Compound, Symmetry, System, Method, Remark, Result, experimental value
AgPd2AuIn2, P3m1, -0.8% biaxial strain in the (11-20) plane, PET-OMAD-S (machine-learned potential), -, E_strained − E_unstrained 1.295 meV atom⁻¹; average in-plane stress (tensile positive) -1.565 GPa, -
NbTi₂O₆, #164, -, r2SCAN+D3(BJ)-ATM, -, spin polarisation in the vicinity of the Fermi level 99.61 %; maximum site-projected spin moment 0.278 μ_B, -
ZnO, #131, -, PBE, doubtful, density ρ 5.448 g cm⁻³, "ZnO (hexagonal (6mm), P63mc): density = 5.68 g/cm³ (single crystal)"
YNbO4, I-4m2, at 12 GPa, LDA, -, theoretical bandgap 1.96 eV, YNbO4 (C2/c) at ambient pressure: optical gap = 4.1 eV (absorbance spectrum)
ScGaN₂, #166, on the lattice of ScInN2, PBE, -, theoretical bandgap 0.78 eV, -
ZnSn3O4, P4mm, at 1 GPa, PBE0@PBE, -, theoretical bandgap 2.13 eV, -
Fe₄SnSi₃, #146, -, PBE, -, DOS within ~0.2 eV of E_F 0.845 states/eV per atom; spin polarisation in the vicinity of the Fermi level -68.10 %; maximum site-projected spin moment 1.399 μ_B, -
one-dimensional long-period superstructure PdCu₃, #123, -, PBE, -, a 3.734 Å; cell length c 25.89 Å; density ρ 9.568 g cm⁻³; mean distance to the closest neighbouring atom 2.626 Å; minimum nearest-neighbour distance for Pd 2.622 Å, -
HgMg₃S₄, #8, -, SevenNet-0 (machine-learned potential), without LO-TO splitting, highest optical phonon frequency at Γ 314 1/cm, -
EuSn3, P4/mmm, -, PBEsol, -, ΔH_f -0.61 eV per atom, "EuSn3 (AuCu3 type, Pm-3m): formation enthalpy = -50.48 kcal/mol, or -0.5473 eV/atom"
Hf₂ZrTiO₈, #111, -, HSE06, -, theoretical bandgap 5.14 eV, -
Al₄PSb₃, #25, "+2% biaxial strain in the (001) plane, other dimensions held", PBEsol, -, E_strained − E_unstrained 8.497 meV atom⁻¹; average in-plane stress (tensile positive) 2.476 GPa, -
Ti₃WSi₄, #6, -, r2SCAN+rVV10, doubtful: it includes the strain energy of another functional's geometry, ΔH_f -0.60 eV per atom, -
CdZnSe₂, #115, -, GW (G₀W₀@PBE), -, theoretical lowest direct band-gap energy E_dir 1.590 eV, "CdZnSe2 (alloy, F-43m): band gap = 2.1 eV (experimental value quoted from Adachi's 2009 compilation)"
AgCuSn₂, #58, -, PBE, -, DOS within ~0.2 eV of E_F 0.335 states/eV per atom, -
Ag₂GaAlO₄, #187, +0.8% biaxial strain in the (10-10) plane, PBE, -, cell length c 25.09 Å; density ρ 6.475 g cm⁻³; mean distance to the closest neighbouring atom 2.019 Å; shortest center-to-vertex distance in the Ag coordination polyhedron 2.136 Å; longest center-to-vertex distance in the Ag coordination polyhedron 2.142 Å; out-of-plane strain ε_⊥ for the (101̄0) orientation -0.469 %, -